Computed values

- NbTi3C4 in Pmmm: GFN1-xTB (tight binding) volume 9.3 Å³/atom
- ZnCd3O4 in P-43m, (001) in-plane biaxial strain of -0.5%: PET-OMat-S+D3(BJ) (machine-learned potential) energy relative to the unstrained cell 0.148 meV/atom, mean in-plane stress, positive in tension -0.313 GPa
- Sn3SiO8 in Cmmm, +1% strain applied along the [001] axis: DFT-PBE longest distance from O to its first shell of neighbours 2.078 Å, mean transverse strain -0.347 %
- zinc-blende InAs in F-43m, +1.5% uniaxial strain along [111], other dimensions held: DFT-PBE energy relative to the unstrained cell 1.867 meV/atom, uniaxial stress, positive in tension 1.337 GPa
- wurtzite CuCl in P63mc, -1% biaxial strain in the (0001) plane: SevenNet-l3i5 (machine-learned potential) volume 19.5 Å³/atom; vs measured: unstrained CuCl (P63mc): volume = 21.25 Å³/atom (diffraction)
- Sn5C4Ge in R3m: rev-vdW-DF2 density of states within about 0.2 eV of the Fermi level 0.333 states/eV per atom
- FeCoPtNi in Pmmm, (001) in-plane biaxial strain of +1.5%: EAM (force field) volume 11.8 Å³/atom
- Li2MgBi in P4/mmm: DFT-PBE volume 21.2 Å³/atom
- L12 FePd3: DFT-PBE bulk modulus 169 GPa; vs measured: bulk modulus = 183 GPa (atomically ordered cubic (Cu3Au type), high-pressure powder neutron diffraction)
- Hf2TiTaO8 in P2: DFT-r2SCAN largest spin moment on one atom 0.837 μB
- Mg2Sn2STe3 in Pmmm, (001) in-plane biaxial strain of +1.5%: SevenNet-l3i5 (machine-learned potential) volume 28.0 Å³/atom
- In2Ga2SeTe3 in Pmm2, +4.5% shear strain between [001] and [100]: DFT-r2SCAN mean distance to the nearest neighbour 2.835 Å, shortest distance from Ga to its first shell of neighbours 2.747 Å, longest distance from Ga to its first shell of neighbours 3.157 Å
- GeBi2Sb2Te7 in P-3m1, -4.5% uniaxial strain along [11-20]: rev-vdW-DF2 (remark: doubtful: the gap is so narrow that the bands may be crossed or inverted) calculated band gap 0.09 eV
- hexagonal delafossite YCuO2, external pressure of 3 GPa: DFT-HSE06 calculated smallest direct gap 4.276 eV
- MgZr in P-6m2: DFT-PBE volume 22.3 Å³/atom
- B3 AlP: GW (G₀W₀@PBE) calculated band gap 2.40 eV; vs measured: band gap = 2.45 eV (300 K)
- KO3Cl phase II in R3m: DFT (LDA) volume 14.3 Å³/atom; vs measured: KO3Cl (P21/m): volume = 17.05 Å³/atom (diffraction)
- ceria (CeO2) in Fm-3m, +1% uniaxial strain along [110]: DFT-PBE lowest optical phonon at the zone centre (negative if imaginary) 249.2 cm⁻¹
- TiTa2V5C4 in P3m1: DFT-PBEsol volume 11.7 Å³/atom
- D019 Ti3Ga in P63/mmc, (0001) in-plane biaxial strain of -1.5%: DFT-r2SCAN (remark: without LO-TO splitting) highest zone-center phonon frequency 313 cm-1
- LiAgCl2 in R-3m, -1% strain applied along the [0001] axis: DFT-PBEsol hole mass (harmonic mean over directions) 0.969 m_e, energy relative to the unstrained cell 0.205 meV/atom, uniaxial stress, positive in tension -0.324 GPa
- hcp Ir in P63/mmc: DFT-PBEsol density of states within about 0.2 eV of the Fermi level 1.140 states/eV per atom
- Ti2SiGe in Pmmm, external pressure of 20 GPa: DFT-PBEsol density of states at the Fermi level 0.482 states/eV per atom
- Al3In2N3Sb2 in Cm: PET-OMAD-S (machine-learned potential) bulk modulus 90 GPa
- MoGeSi in I4mm, +1.5% strain applied along the [110] axis: DFT-PBE mean transverse strain -0.205 %
- NaFeO2 in C2/m, ε_biax = +1% in the (100) plane, all other strains zero: WC+U largest spin moment on one atom 4.168 μB; vs measured: unstrained NaFeO2 (β, Pna21): ordered moment = 4.2 μB (for Fe, 290 K)
- Al2O3 in R-3, +1.5% shear strain between [1-100] and [0001]: B3LYP calculated smallest direct gap 8.117 eV; vs measured: unstrained Al2O3 (α, R-3c): band gap = 8.8 eV (direct)
- TaNbN2 in P-6m2: DFT-PBE bulk modulus 332 GPa
- CuSnO2 in I4mm: CHGNet 0.3.0 (machine-learned potential) (remark: doubtful: it relaxed to a cell whose proportions differ from the given one's by over 8%) elastic constant C11 85.73 GPa, elastic constant C12 63.67 GPa, elastic constant C13 10.02 GPa, elastic constant C33 11.71 GPa, elastic constant C44 -0.38 GPa
- In3AlO6 in R3, (10-10) in-plane biaxial strain of -1.2%: DFT-PBE volume 11.8 Å³/atom
- Ga8As7P in P3m1, (0001) in-plane biaxial strain of -0.8%: DFT (LDA) energy relative to the unstrained cell 1.734 meV/atom, mean in-plane stress, positive in tension -1.494 GPa
- GeSb2SeTe3 in Imm2: DFT-PBE formation energy -0.07 eV/atom